Calculated properties

With r2SCAN+rVV10, we obtain for β-cobalt pyroarsenate (C2/m) a magnetic moment of 0.55 μB/atom. Calculations on a (11-20)-oriented surface of BaZrP2 (R-3m) (d_slab = 7.8 Å) with HSE06 (remark: doubtful: it includes the strain energy of another functional's geometry) yield a surface energy of 0.76 J/m2. With LDA, we obtain for a 2D sheet of ScTl5S4 (C2/m) (N = 2 layers) an electron affinity of 4.13 eV. With r2SCAN+D3(BJ), we obtain for a neutral In vacancy in RbInP (C2/m) (36-atom supercell, elemental reference states) a formation energy of 3.00 eV. With HSE06+BSE, we obtain for the (001) surface of BaMgS2 (Pmmn) (9.4 Å film) a binding energy of the lowest direct exciton of 0.759 eV and an energy of the lowest bright exciton of 2.470 eV. Calculations on a (11-20)-oriented surface of AlB3N4 (R3m) (d_slab = 4.0 Å) with HSE12 (remark: doubtful: it includes the strain energy of another functional's geometry) yield a surface energy of 2.03 J/m2. Calculations on a neutral Ca vacancy (next to 4 Ca and 12 Pt) in Ca3LaPt8 (P3m1) (36-atom supercell) with r2SCAN+SOC yield a density of states within about 0.4 eV of the Fermi level of 0.547 states/eV per atom. With HSE06, we obtain for Ba3Zr2PbO9 (P-3m1) a volume of 15.0 Å³/atom. Calculations on a neutral Pt antisite on the Fe site (site 2 of 2) in Fe2Pt (Pnma) (24-atom supercell) with PBEsol yield a mean outward shift of the defect site's first shell of neighbours of 0.029 Å and a largest shift of a host atom of 0.078 Å. With r2SCAN, we obtain for Nb5Co (Cmmm) a theoretical band gap of 0.00 eV. With MS1, we obtain for a (100)-oriented surface of TiNiGeSi (Pmn2_1) (d_slab = 3.8 Å) (remark: doubtful: it includes the strain energy of another functional's geometry) a surface energy of 1.37 J/m2. Calculations on a neutral Nb vacancy (site 2 of 3) in Zr2Nb5C3 (R-3m) (40-atom cell, from the pure elements) with MACE-MPA-0 (machine-learned potential) yield a formation energy of 3.62 eV. Calculations on P substituting for Se in stannite Cu2ZnGeSe4 (I-42m) (1 in 16) with r2SCAN yield a substitution energy of 0.72 eV. Calculations on LaRu2B2 (Fddd) with r2SCAN+SOC (remark: doubtful: it includes the strain energy of another functional's geometry) yield a formation energy of -0.60 eV/atom. Calculations on MgCdHg3S5 (R3m) with PET-OMAD-S (machine-learned potential) yield a formation energy of -0.52 eV/atom. Calculations on a thin (0001)-oriented layer of Rh2Co (~13 Å thick ({111} of the parent cubic lattice), outermost Rh replaced by Ag) with HSE06 yield a theoretical band gap of 0.00 eV. With rMS-RPBEl, we obtain for a neutral S antisite on the P site in NiPS (Pca2_1) (24-atom supercell, elemental reference states) (remark: doubtful: it includes the strain energy of another functional's geometry) a formation energy of 0.68 eV. With MACE-MPA-0 (machine-learned potential), we obtain for a neutral Ir-on-Ta antisite in TaIrO4 (C2/m) (48-atom cell, from the pure elements) a formation energy of 7.91 eV. Calculations on S on the Se site (6-fold site) in alpha-bismuth triselenide (1-in-21 replacement) with HSE06+D3(BJ) yield a theoretical widest gap near the Fermi level of 0.581 eV and a theoretical gap between filled and empty levels of 0.581 eV. When undoped Bi2Se3 (trigonal layered, R-3m) is measured, the band gap is 0.2 eV (optical measurement). Calculations on a neutral Si vacancy in CaRhSiN (P4/nmm) (32-atom cell) with HSE06 yield a density of states within about 0.4 eV of the Fermi level of 0.097 states/eV per atom. With BLYP, we obtain for ZrCrAlC (P-6m2) a magnetic moment of 0.35 μB/atom. Calculations on a neutral P vacancy (site 5 of 7) in In4Al3P7 (R3m) (42-atom supercell, elemental reference states) with PBEsol yield a formation energy of 2.24 eV. Calculations on a (100)-oriented surface of Sr4BiTe2Br (I4/mmm) (d_slab = 6.6 Å) with AM05 yield an electron affinity of 1.89 eV. With HSE06, we obtain for a neutral Al antisite on the Ti site in TiCu2Al (P2/m) (36-atom supercell, elemental reference states) (remark: doubtful: it includes the strain energy of another functional's geometry) a formation energy of -0.93 eV. Calculations on a neutral Hf vacancy (site 3 of 3) in ScHf5N6 (C2/m) (36-atom cell) with PBEsol yield a density of states within about 0.4 eV of the Fermi level of 0.217 states/eV per atom. Calculations on Zn substituting for Tl in KTlSe3 (Cmc21) (1 in 8) with r2SCAN yield a lattice constant a of 7.653 Å, a lattice constant b of 10.28 Å, a lattice constant c of 7.629 Å, a mean distance from the doped site to its 2 nearest neighbours of 2.472 Å and a change in volume per atom of -1.013 %. Calculations on Cu on the Cr site in CaCrNiAs2 (I-4m2) (1-in-5 replacement) with r2SCAN (remark: doubtful) yield a density of states within about 0.4 eV of the Fermi level of 0.476 states/eV per atom, a spin polarisation near the Fermi level of 33.74 %, a net spin moment of the cell of 6.632 μB and a largest spin moment on one atom of 2.601 μB. With r2SCAN, we obtain for Ba2Pb6Se5S3 (I4/mmm) a formation energy of -1.08 eV/atom. With HSE06, we obtain for a (110)-oriented surface of SrScAgSSe2 (Cmcm) (d_slab = 3.8 Å) an ionization potential of 5.16 eV. Calculations on TaNbCSe2 (Cm) with rVV10 yield a volume of 17.9 Å³/atom. With r2SCAN+SOC, we obtain for a neutral Ca interstitial in Ca2Ag5Zn2 (P4/mmm) (36-atom cell, from the pure elements) (remark: doubtful: it includes the strain energy of another functional's geometry) a formation energy of 1.39 eV. Calculations on K3NbO2Se2 (Fmm2) with rMS-RPBEl yield a formation energy of -1.69 eV/atom.